Calculated properties

We ran DFT (r2SCAN) on Li2NbVSe4 (space group P-6m2) and found that its electron effective mass is 0.95 m0.

When gold-site platinum in AuPO<sub>4</sub> (space group C2/c, monoclinic) (substituted fraction x = 1/6) is calculated with AK13 (remark: doubtful), the computed largest spacing between adjacent energy levels near the Fermi level is 1.231 eV.

When a neutral vacancy on the aluminum sublattice in Heusler AlCu<sub>2</sub>Hf (32-atom host supercell) is calculated with DFT (PBEsol), the mean density of states in a window of roughly ±0.4 eV centred on E<sub>F</sub> is 0.322 states/eV per atom.

When aluminum-site germanium in AlNbZrC (space group P6<sub>3</sub>mc, hexagonal) (substituted fraction x = 1/8) is calculated with PET-OMAD-S (machine-learned potential), the ΔE<sub>sub</sub> is -0.51 eV.

We ran DFT (PBEsol) on germanium-site antimony in IrMgSrGe<sub>2</sub> (space group I-4m2, tetragonal) (substituted fraction x = 1/10) and found that its mean density of states in a window of roughly ±0.4 eV centred on E<sub>F</sub> is 0.535 states/eV per atom.

We ran DFT (PBEsol) on a (11-20) slab of BiKSe<sub>2</sub> (space group R3m, rhombohedral) (thickness t = 6.3 Å) and found that its computed E<sub>gap</sub> is 1.07 eV. Experimentally, BiKSe2 (R-3m) has an optical gap of 1.09 eV (at room temperature, by diffuse reflectance, on a powder).

We ran HSE12s on ZrScN<sub>2</sub> (space group R-3m, rhombohedral) and found that its computed E<sub>gap</sub> is 0.00 eV.

We ran HSE06+D3(BJ) on In<sub>4</sub>S<sub>3</sub>Se<sub>2</sub>Te (space group Cm, monoclinic) and found that its mean density of states in a window of roughly ±0.4 eV centred on E<sub>F</sub> is 0.032 states/eV per atom.

We ran hybrid DFT (HSE06) on a neutral Se vacancy (site 1 of 4) in CdZnSSe (space group P3m1) (48-atom cell) and found that its mean outward NN displacement Δr around the defect is -0.338 Å and its largest displacement magnitude among host-lattice atoms is 0.568 Å.

We ran MACE-MPA-0 (machine-learned potential) on a (110) slab of L21 Ni<sub>2</sub>MgSb (thickness t = 4.3 Å) and found that its specific surface energy is 0.69 J m⁻².

When a neutral C interstitial in Pd5Au (space group C2/m) (36-atom cell, Au-rich) is calculated with PET-OMat-S (machine-learned potential), the E<sub>f</sub> is 0.54 eV.

We ran PET-MAD-S 1.6 (machine-learned potential) on Sn substituting for Ge (7-fold site) in ZrNi2Ge3 (space group I4/mmm) (1 in 12) and found that its ΔE<sub>sub</sub> is 0.63 eV.

We ran hybrid DFT (HSE06) on Al substituting for Pb in PbGeI4 (space group C2/m) (16.7% Al) and found that its computed largest spacing between adjacent energy levels near the Fermi level is 1.425 eV, its computed electronic gap between occupied and empty levels is 0.805 eV, its total spin moment m<sub>s</sub> of the cell is 1 μB and its largest local spin magnetic moment μ<sub>spin</sub> is 0.278 μB.

We ran TM on palladium-site molybdenum in Pd<sub>2</sub>HfTe<sub>6</sub> (space group P-3m1, trigonal) (substituted fraction x = 1/8) and found that its mean density of states in a window of roughly ±0.4 eV centred on E<sub>F</sub> is 0.464 states/eV per atom.

We ran AM05 on Zn<sub>3</sub>Mg<sub>2</sub>S<sub>3</sub>O<sub>2</sub> (space group P1, triclinic) and found that its volume per atom is 16.5 Å^3/atom.

When HfK<sub>2</sub>PoO<sub>6</sub> (space group Fm-3m, cubic) is calculated with DFT (r2SCAN), the computed largest spacing between adjacent energy levels near the Fermi level is 2.625 eV and the computed electronic gap between occupied and empty levels is 1.117 eV.

When TaRu3Co2Al4 (space group Amm2) is calculated with DFT (r2SCAN), the mean density of states in a window of roughly ±0.4 eV centred on E<sub>F</sub> is 0.342 states/eV per atom, the spin polarization near E<sub>F</sub> is -3.51 % and the largest local spin magnetic moment μ<sub>spin</sub> is 0.484 μB.

When cobalt-site nickel in Co<sub>3</sub>Si (space group P6<sub>3</sub>/mmc, hexagonal) (substituted fraction x = 1/18) is calculated with HISS, the mean density of states in a window of roughly ±0.4 eV centred on E<sub>F</sub> is 0.359 states/eV per atom.

When a (110) slab of AuLaSrGe (space group F-43m, cubic) (thickness t = 10.6 Å) is calculated with r²SCAN+SOC (remark: doubtful: it includes the strain energy of another functional's geometry), the specific surface energy is 0.70 J m⁻².

We ran rVV10 on an atomically thin sheet of CdI<sub>2</sub> (space group P-3m1, trigonal) (1-layer) and found that its energy of cleavage is 0.27 J m⁻².

When MgBa<sub>2</sub>AsSb (space group Cmc2<sub>1</sub>, orthorhombic) is calculated with hybrid DFT (HSE06), the cell parameter a is 4.784 Å, the unit-cell parameter b is 18.30 Å, the lattice parameter c is 8.072 Å, the theoretical density is 4.659 g/cm³, the ⟨d<sub>NN</sub>⟩ is 3.052 Å and the shortest interatomic distance is 2.832 Å.

When V<sub>2</sub>Ti<sub>2</sub>ZrN<sub>5</sub> (space group I4/mmm, tetragonal) is calculated with r²SCAN+SOC, the computed E<sub>gap</sub> is 0.00 eV.

When an atomically thin sheet of CaC<sub>12</sub> (space group P6/mmm, hexagonal) (2L) is calculated with vdW-DF-C09, the computed E<sub>gap</sub> is 0.00 eV. In the lab, bulk CaC12 (simple cubic) shows a band gap of 0 eV (a metal, no gap).

We ran DFT (PBEsol) on Na substituting for Ge in half-Heusler TiPtGe (space group F-43m) (1 in 8) and found that its largest local spin magnetic moment μ<sub>spin</sub> is 0.240 μB.

When selenium-site iridium (site 2 of 2) in GaSe (space group P-6m2, hexagonal) (with 6.25% iridium) is calculated with HSE06+D3(BJ), the computed largest spacing between adjacent energy levels near the Fermi level is 1.161 eV and the computed electronic gap between occupied and empty levels is 0.000 eV. Measurements on undoped GaSe (P-6m2) find a band gap of 2.0 eV (300 K).

We ran OFR2 on neutral argon at an interstitial site in Sn<sub>2</sub>AgTeSe<sub>3</sub> (space group R-3m, rhombohedral) (28-atom host supercell) (remark: doubtful: a reported test of magnetic order or of stability may not show what is said of it) and found that its mean density of states in a window of roughly ±0.4 eV centred on E<sub>F</sub> is 0.297 states/eV per atom.

When a H<sub>i</sub><sup>0</sup> center in Rb<sub>2</sub>KAs (space group P6<sub>3</sub>/mmc) (32-atom supercell, referenced to the pure elements) is calculated with hybrid DFT (HSE06) (remark: doubtful: it includes the strain energy of another functional's geometry), the E<sub>f</sub> is 0.69 eV.

We ran DFT (r2SCAN) on silicon-site indium (next to 1 Ge, 4 Si and 5 W) in W<sub>3</sub>GeSi<sub>5</sub> (space group Fmm2, orthorhombic) (substituted fraction x = 1/15) and found that its mean density of states in a window of roughly ±0.4 eV centred on E<sub>F</sub> is 0.194 states/eV per atom.

When a neutral C interstitial in Ag7Sn (space group Fm-3m) (32-atom cell, Ag-rich) is calculated with hybrid DFT (HSE06) (remark: doubtful: it includes the strain energy of another functional's geometry), the E<sub>f</sub> is 4.36 eV.

We ran DFT (PBEsol) on LaGe (space group Cmcm) and found that its mean density of states in a window of roughly ±0.2 eV centred on E<sub>F</sub> is 0.675 states/eV per atom.

We ran PET-OMat-S (machine-learned potential) on Y2SnN (space group P63/mmc) and found that its formation enthalpy is -1.22 eV per atom.

When a neutral vacancy on the magnesium sublattice (site 2 of 2) in InIrMg<sub>2</sub>O<sub>6</sub> (space group R3, rhombohedral) (40-atom host supercell) is calculated with hybrid DFT (HSE06) (remark: not the ground state), the computed electronic gap between occupied and empty levels is 0.000 eV, the total spin moment m<sub>s</sub> of the cell is 8 μB and the largest local spin magnetic moment μ<sub>spin</sub> is 1.354 μB.